Computed values

| Formula | Space group | System | experimental value | Method | Result |
|---|---|---|---|---|---|
| (SF3)(BF4) | #159 | - | - | the Bethe-Salpeter equation for an X-ray absorption spectrum (on r2SCAN's bands) | cross-section at the first peak of the S K edge by the Bethe-Salpeter equation 1.49 Mb |
| Rb2Hg6S7 | #102 | - | - | r2SCAN+rVV10 | net magnetic moment 0.00 μB/atom |
| Ba4Pb2Mg11F34 | #2 | temperature: 300 | - | DFT (r2SCAN) | lattice thermal conductivity along c at 300 K by the Boltzmann equation in r2SCAN 1.60 W/(m K) |
| BeSiO3 | #39 | temperature: 300, grain: 20, mass of: Si, mass: 72.6 | - | Boltzmann equation in the hybrid HSE06, with Si's mass set to 72.6 | mean lattice thermal conductivity in grains of 20 nm at 300 K by the Boltzmann equation in HSE06, with one element's mass changed 8.81 W/(m K) |
| (111) Hf2Sb3 surface | #129 | - | - | r2SCAN+rVV10 | work function 4.39 eV |
| (100) NO2F surface | #9 | - | - | r2SCAN+rVV10 | surface energy 0.15 J/m2 |
| VSiO(PO4)2 | P4/ncc | - | - | harmonic phonons in HSE06 (with PBEsol+U's Born charges) | mean phonon frequency by HSE06 546 cm⁻¹; zero-point energy by HSE06 101.6 meV per atom; lowest phonon among the waves that double the cell (negative if imaginary) by HSE06 56 cm⁻¹; top of the phonon spectrum by HSE06 1350 cm⁻¹; root-mean-square displacement of V along one axis at 0 K by HSE06 0.04 Å; mean force constant of V by HSE06 578 N/m |
| Sr3In(BO3)3 | #148 | carriers: electrons | - | hybrid DFT (HSE06) | least vertical distance from the electrons' band to the next, near its edge, in HSE06 1.74 eV; least vertical distance from the electrons' band to the next, near its edge, in HSE06, up to 5 eV 1.74 eV |
| MoRe3B4 | P3m1 | wavelength: 633, thickness: 10 | - | DFT (r2SCAN) | least plasma energy over polarisations 4.43 eV; ratio of the second-greatest to the greatest of the three principal plasma energies 0.74; reflectance at 633 nm 51 %; plasmonic quality −ε1/ε2 at 633 nm 0.00; lightness L* 78; redness a* -2 |
| PdBr2 | Pnnm | - | PdBr2 (C2/c): volume = 27.39 Å³/atom (diffraction) | DFT (r2SCAN) | volume 28.8 Å³/atom |
| TbCo3B2 | P6/mmm | - | - | r2SCAN+rVV10 | highest plasma frequency 4.49 eV; ratio of the highest to the middle plasma frequency 2.2 |
| (001) CsScHf7O16 surface | #1 | - | - | DFT (r2SCAN) | surface energy 0.88 J/m2 |
| NdSb2 | Cmce | - | - | r2SCAN+rVV10 | shear modulus 33 GPa; Young's modulus 84 GPa |
| Sc2SiBSe | #194 | - | - | DFT (r2SCAN) | net magnetic moment 0.00 μB/atom |
| In2Sn3Bi2 | Pnnm | - | - | r2SCAN+rVV10 | volume 28.6 Å³/atom |
| Mg3TaON3 | #160 | - | - | DFT (r2SCAN) | largest coupling of a longitudinal thickness vibration 32.5 %; largest longitudinal piezoelectric strain coefficient 49.6 pC/N; largest longitudinal piezoelectric stress coefficient 6.45 C/m²; largest transverse coefficient e31,f of a clamped film 7.76 C/m²; largest longitudinal piezoelectric voltage coefficient 70.1 mV m/N; largest harvesting figure e31,f²/ε 82.7 GPa |